{"compound": "WGeSi", "space_group": "#65", "system": "(010) slab, 12.0 Å thick film", "method": "PBEsol", "mean distance to the closest neighbouring atom [Å]": 2.585, "slab thickness between the outermost nuclei [Å]": 11.24, "minimum atomic pair distance r_min [Å]": 2.425}
{"compound": "Ta2C", "space_group": "#140", "experiment": "Ta2C (P-3m1): volume = 13.77 Å³/atom (293 K, diffraction)", "method": "PBEsol", "atomic volume [Å3/atom]": 12.7}
{"compound": "ordered KCl0.5Br0.5", "space_group": "#166", "system": "(11-20) slab, 8.8 Å thick film", "method": "HSE06", "electron affinity (EA) [eV]": 1.24}
{"compound": "lacunar spinel Nb4GaSe8", "system": "neutral Ga self-interstitial, 26-atom supercell, elemental reference states", "method": "RPBE", "remark": "doubtful: it includes the strain energy of another functional's geometry", "E_form [eV]": 2.06}
{"compound": "Ta3Cr2VC6", "space_group": "#143", "method": "PET-OMat-S (machine-learned potential)", "bulk modulus K [GPa]": 287}
{"compound": "trigonal Se", "space_group": "P3121", "system": "neutral Se vacancy, 27-atom cell, from the pure elements", "method": "r²SCAN+D4", "remark": "doubtful: it includes the strain energy of another functional's geometry", "E_form [eV]": 1.40}
{"compound": "Cd3MgSSe3", "space_group": "#160", "system": "(11-20) slab, 4.2 Å thick film", "method": "RPBE", "remark": "doubtful: it includes the strain energy of another functional's geometry", "γ_surf [J m⁻²]": 0.21}
{"compound": "B2PSb", "space_group": "#156", "system": "(11-20) slab, 5.2 Å thick film", "method": "HSE03", "E_vac − EF [eV]": 5.47}
{"compound": "Fe2BiScO6", "space_group": "#146", "system": "neutral Bi monovacancy, supercell size: 40 atoms", "method": "PBE", "total spin moment ms of the cell [Bohr magnetons]": 2.998, "max. atomic spin moment ms [Bohr magnetons]": 3.724}
{"compound": "ordered InAs0.25P0.75", "space_group": "#215", "method": "PBE", "bulk modulus K [GPa]": 57}
{"compound": "zinc-blende GaP", "space_group": "#216", "system": "As substituting for P, substitution level 1/16", "method": "PBE+D3(BJ)", "substitutional energy [eV]": 0.21}
{"compound": "2H-AlN", "system": "(11-20) slab, 9.4 Å thick film", "experiment": "AlN (wurtzite, P63mc): electron affinity = 1.9 eV (298 K)", "method": "vdW-DF-C09", "electron affinity (EA) [eV]": 2.98}
{"compound": "Sb2Se2Te", "space_group": "#166", "system": "free-standing 2D crystal, 3L", "method": "r²SCAN+rVV10", "computed bandgap energy [eV]": 0.48}
{"compound": "ordered Si0.5Sn0.5", "space_group": "#156", "system": "Mg substituting for Sn (site 4 of 6), substitution level 1/18", "method": "r²SCAN+D3(BJ)", "remark": "doubtful: it includes the strain energy of another functional's geometry", "substitutional energy [eV]": 1.06}
{"compound": "Sr2CrO4Cl", "space_group": "Pbcm", "system": "Se substituting for Cl, 1 in 4", "method": "r2SCAN", "total spin moment ms of the cell [Bohr magnetons]": 3, "max. atomic spin moment ms [Bohr magnetons]": 0.643}
{"compound": "CuZrSiP", "space_group": "#129", "system": "(100) slab, 5.3 Å thick film", "method": "PBEsol", "E_vac − EF [eV]": 4.69}